DFT results

compound & symmetry & case & method & remark & result & measured \\
\hline
Ba₂Li₂STeF₂ & P4mm & - & PET-MAD-S 1.6 (machine-learned potential) & - & Hill-averaged shear modulus G_H 26.61 GPa; isotropic Young's modulus in the Voigt–Reuss–Hill (VRH) scheme 65.82 GPa; elastic stiffness constant C11 91.21 GPa; elastic stiffness constant C12 11.95 GPa; elastic stiffness constant C13 28.72 GPa; elastic stiffness constant C33 57.19 GPa & - \\
WInO₄ & P3̄m1 & - & DD-r²SCANH & - & computed bandgap energy 6.53 eV & - \\
C₈H₂I₄O₄ & C2/m & pressurized to 4.5 GPa & DD-RSH-CAM & - & computed bandgap energy 3.39 eV & - \\
Li₃TaSSe₃ & R3m & - & GGA-PBEsol & - & bulk elastic modulus 10 GPa & - \\
Ti₅SnSi₂ & I4/mcm & - & r²SCAN & - & mean atomic volume 16.6 Å³/atom & - \\
TlYbSe₂ & P6₃/mmc & - & HSE & - & m_e* 0.34 mₑ & - \\
Ta₂TiMoSi₄ & Pmm2 & uniaxial strain ∥ [010]: +1% & DFT-LDA & - & mean atomic volume 14.8 Å³/atom & - \\
PtTe₂ & P3̄m1 & under biaxial strain of +2% in the (0001) plane, other dimensions fixed & HSE & - & computed bandgap energy 0.00 eV & PtTe2 (layered 1T, P-3m1): band gap 0.5 eV (monolayer, scanning tunneling spectroscopy) \\
bismuthinite (Bi₂S₃) & Pnma & +3% isotropic strain within the (100) plane & rev-vdW-DF2 & - & m_e* 0.38 mₑ & Bi2S3 (Pnma): electron mass 0.76 m_e (polycrystal, 3.4e+19 carriers per cm³, 295 K) \\
CoPdSi & P4/nmm & at the lattice parameters of PdPtSi & GGA-PBEsol & - & computed bandgap energy 0.00 eV & - \\
Ir₇Hg & Fm3̄m & -1% isotropic strain within the (111) plane & r²SCAN & - & electronic DOS in a window of about ±0.2 eV centered on the Fermi energy 0.950 states/eV per atom; strain energy 6.219 meV atom⁻¹; ⟨σ_∥⟩ (tension positive) -6.827 GPa & - \\
HfZr2Pd4As4 & Pm & +1.5% uniaxial strain along [001] & mBEEF & doubtful: the average over energy may be far from the value at the Fermi level itself, and can even change the other way & electronic DOS in a window of about ±0.4 eV centered on the Fermi energy 0.210 states/eV per atom & - \\
Al₄NPAs₂ & P3m1 & pressurized to 2 GPa & TM & - & mean atomic volume 18.3 Å³/atom & - \\
Si₄C₃Ge & Pm & - & PET-OMat-S (machine-learned potential) & - & mean atomic volume 12.7 Å³/atom & - \\
MgMn4Ga3 & R-3m & - & PET-OMat-S (machine-learned potential) & - & elastic stiffness constant C11 158.7 GPa; elastic stiffness constant C12 63.83 GPa; elastic stiffness constant C13 29.39 GPa; elastic stiffness constant C33 175.0 GPa; elastic stiffness constant C44 12.99 GPa & - \\
beta-O & - & under biaxial strain of +2% in the (0001) plane, other dimensions fixed & r²SCAN+D3(BJ) & - & max. atomic spin moment m_s 0.661 Bohr magnetons; strain energy 0.358 meV atom⁻¹; ⟨σ_∥⟩ (tension positive) 0.145 GPa & - \\